DFT results

B6O (hexaboron monoxide) (R-3m, no. 166) by DFT-r2SCAN → shear modulus μ 220 GPa, Young's modulus of elasticity 504 GPa; vs observed: shear modulus 198 GPa (ceramic, 298 K, with <1% B2O3, extrapolated to zero porosity), Young's modulus 484 GPa (polycrystal, 99% dense, pulse-echo ultrasound)
Fe2Si2O7 (C2/m, no. 12) by r²SCAN+U → shear modulus μ 76 GPa, Young's modulus of elasticity 201 GPa
NaMn4FeW2O12 (P1, no. 1) by r²SCAN+U → shear modulus μ 54 GPa, Young's modulus of elasticity 144 GPa
TaMoO4 (Cmmm, no. 65) by DFT-r2SCAN → shear modulus μ 81 GPa, Young's modulus of elasticity 219 GPa
HfTiReAu (P4/nmm, no. 129) by DFT-r2SCAN → shear modulus μ 56 GPa, Young's modulus of elasticity 151 GPa
Rb2PdCr2Te4 (P42/nnm, no. 134) by r²SCAN+rVV10 → shear modulus μ 11 GPa, Young's modulus of elasticity 29 GPa
FeInTh2PO5 (P4/nmm) by DFT-r2SCAN → shear modulus μ 52 GPa, Young's modulus of elasticity 139 GPa
Th3P4-type trititanium tetranitride by DFT-r2SCAN → shear modulus μ 50.1 GPa, Young's modulus of elasticity 135 GPa
BeNi4Al6SiO16 (I-42d) by DFT-r2SCAN → shear modulus μ 121 GPa, Young's modulus of elasticity 308 GPa
FeGaRh2O6 (R3) by r²SCAN+U → shear modulus μ 95 GPa, Young's modulus of elasticity 252 GPa
Mg3NiFe2O4(BO3)2 (Pbam, no. 55) by r²SCAN+U → shear modulus μ 87 GPa, Young's modulus of elasticity 224 GPa
Mn2AlSi3B24 (Pmn21, no. 31) by DFT-r2SCAN → shear modulus μ 120 GPa, Young's modulus of elasticity 291 GPa
Ba3SrMg2Ir2O12 (Pn-3m, no. 224) by DFT-r2SCAN → shear modulus μ 81 GPa, Young's modulus of elasticity 203 GPa
Ta5Ni6Sn6 (Cm) by DFT-r2SCAN → shear modulus μ 79 GPa, Young's modulus of elasticity 201 GPa
B2 FeCo by DFT-r2SCAN → shear modulus μ 119 GPa, Young's modulus of elasticity 297 GPa
Cs2PbO3 (Cmcm) by r²SCAN+rVV10 → shear modulus μ 14 GPa, Young's modulus of elasticity 39 GPa
kesterite CZGS (I-4, no. 82) by DFT-r2SCAN → shear modulus μ 38 GPa, Young's modulus of elasticity 98 GPa
HfWO4 (P21, no. 4) by r²SCAN+U → shear modulus μ 101 GPa, Young's modulus of elasticity 267 GPa
KNiSb (Cmcm, no. 63) by DFT-r2SCAN → shear modulus μ 15 GPa, Young's modulus of elasticity 37 GPa
Ti4Cr2AlSn (P-4m2, no. 115) by DFT-r2SCAN → shear modulus μ 59 GPa, Young's modulus of elasticity 149 GPa
ScNi4Al3 (R-3m, no. 166) by DFT-r2SCAN → shear modulus μ 68 GPa, Young's modulus of elasticity 178 GPa
Ni2AlSi (Fm-3m, no. 225) by DFT-PBEsol → shear modulus μ 62.4 GPa, Young's modulus of elasticity 169 GPa
Ba2Fe2O5 (dibarium ferrite) (Ama2, no. 40) by DFT-r2SCAN → shear modulus μ 46 GPa, Young's modulus of elasticity 118 GPa
MgAl2TeSe3 (P1) by r²SCAN+rVV10 → shear modulus μ 20 GPa, Young's modulus of elasticity 51 GPa